Crystal; Symmetry; Case; Method; Remark; Result; observed
MgH2; Pnma; -; PBEsol; -; "polycrystalline shear wave velocity 4.303 km/s; Debye temperature from elastic wave velocities 711.5 K"; -
Pt4S3Se5; P3m1; under biaxial strain of +2% in the (0001) plane; rVV10; -; frequency of the lowest Γ-point optical mode (negative values denote imaginary frequencies) 26.29 cm⁻¹; -
RuBr3; C2/m; -; PBE0; -; largest atomic spin magnetic moment 0.883 Bohr magnetons; RuBr3 (BiI3-type honeycomb, R-3): ordered moment 0.74 μB (for Ru, 3 K, neutron powder diffraction)
LaAu5; F-43m; -; r²SCAN; -; "ρ 15.25 g/cm³; average nearest-neighbour interatomic distance 2.936 Å; a 7.881 Å; average nearest-neighbor distance at the 16-coordinate La site 3.305 Å"; -
Mg2HgZn2Te5; R3m; +2.25% shear strain between [0001] and [11-20]; PET-OMAD-S (machine-learned potential); without LO-TO splitting; maximum zone-center phonon frequency (no LO-TO splitting) 276 cm⁻¹; -
RuRh2Ga3; P4/mmm; -; HSE06; -; E_f -0.8 eV atom⁻¹; -
MgRhN; P4/mmm; -; r2SCAN+D3(BJ)-ATM; -; average volume per atom 12 Å³ per atom; -
Rb2MnCl4Br2; I4/mmm; -; PBEsol; -; "elastic stiffness constant C44 9.00 GPa; largest atomic spin magnetic moment 2.826 Bohr magnetons; VRH Poisson's ratio 0.268; longitudinal wave speed c_L in a polycrystal 2.566 km/s; polycrystalline shear wave velocity 1.444 km/s; Debye temperature from elastic wave velocities 158.4 K"; -